At the hybrid DFT (HSE06) level, Si-site Nb (site 1 of 2) in 4H-SiC (P63mc, no. 186) (1/16 substitution) shows a calculated largest spacing between adjacent energy levels near the Fermi level of 2.368 eV, a calculated HOMO-LUMO energy gap ΔE_HL of 0.000 eV, a total spin magnetic moment of the cell of 1 Bohr magnetons and a largest on-site spin moment of 0.433 Bohr magnetons. Measurements on undoped SiC (4H, P63mc) find a band gap of 3.2 eV (indirect).
At the DFT (PBEsol) level, Al2SiSe (I-42d, no. 122) shows a calculated largest spacing between adjacent energy levels near the Fermi level of 1.072 eV and a calculated HOMO-LUMO energy gap ΔE_HL of 1.072 eV.
At the B1WC level, the neutral O vacancy (site 2 of 4) in NaCu2H2Se2O10 (C2/m, no. 12) (simulation box of 34 atoms) shows a calculated largest spacing between adjacent energy levels near the Fermi level of 0.928 eV, a calculated HOMO-LUMO energy gap ΔE_HL of 0.000 eV, a total spin magnetic moment of the cell of 2 Bohr magnetons and a largest on-site spin moment of 0.550 Bohr magnetons.
According to hybrid DFT (HSE06), a neutral O vacancy (next to 2 Mn and 2 Ni) in NiMn2O4 (Imma) (28-atom cell) has a calculated largest spacing between adjacent energy levels near the Fermi level of 1.163 eV, a calculated HOMO-LUMO energy gap ΔE_HL of 1.163 eV, a total spin magnetic moment of the cell of 0.000 Bohr magnetons and a largest on-site spin moment of 4.579 Bohr magnetons.
At the optB88-vdW level, Bi substituting for Ag in chalcopyrite AgAlS2 (I-42d) (1 in 8) shows a calculated largest spacing between adjacent energy levels near the Fermi level of 1.146 eV and a calculated HOMO-LUMO energy gap ΔE_HL of 0.342 eV. Experimentally, undoped AgAlS2 (I-42d) has a band gap of 3.13 eV (single crystal, room-temperature gap).
At the DFT (PBEsol) level, ordered Mg0.2Cd0.8S0.4Se0.6 (Cm, no. 8) (remark: doubtful: it relaxed to a cell whose proportions differ from the given one's by over 8%) shows a calculated largest spacing between adjacent energy levels near the Fermi level of 0.793 eV and a calculated HOMO-LUMO energy gap ΔE_HL of 0.793 eV.
At the PBEsol0 level, S substituting for O (next to 1 Ga and 2 Ta) in wolframite-type GaTaO4 (P2/c) (6.25% S) shows a calculated largest spacing between adjacent energy levels near the Fermi level of 4.170 eV and a calculated HOMO-LUMO energy gap ΔE_HL of 4.170 eV. As measured, undoped GaTaO4 (P2/c) has a band gap of 4.61 eV (powder, diffuse reflectance).
At the DFT (r2SCAN) level, Ba2BiNbO6 (R3, no. 146) shows a calculated largest spacing between adjacent energy levels near the Fermi level of 3.209 eV and a calculated HOMO-LUMO energy gap ΔE_HL of 3.209 eV. In the lab, Ba2BiNbO6 (double perovskite, R-3) shows a band gap of 2.8 eV (film, 300 K, UV-vis-NIR absorption).
According to hybrid DFT (HSE06), RbTe (Pbam, no. 55) has a calculated largest spacing between adjacent energy levels near the Fermi level of 1.714 eV and a calculated HOMO-LUMO energy gap ΔE_HL of 1.714 eV.
According to HSE12s+SOC, Cd-site Zn (3-fold site) in KCd4P3 (R-3m, no. 166) (1/16 substitution) has a calculated largest spacing between adjacent energy levels near the Fermi level of 0.742 eV and a calculated HOMO-LUMO energy gap ΔE_HL of 0.742 eV.
At the r2SCAN+D3(BJ)-ATM level, N substituting for S in Rb2Cu2STe (Amm2) (1 in 6) (remark: doubtful) shows a calculated largest spacing between adjacent energy levels near the Fermi level of 0.846 eV.
According to hybrid DFT (HSE06), a neutral interstitial F atom in ordered Hg0.25Zn0.75Te (Pmm2, no. 25) (simulation box of 32 atoms) has a calculated largest spacing between adjacent energy levels near the Fermi level of 1.493 eV and a calculated HOMO-LUMO energy gap ΔE_HL of 0.000 eV.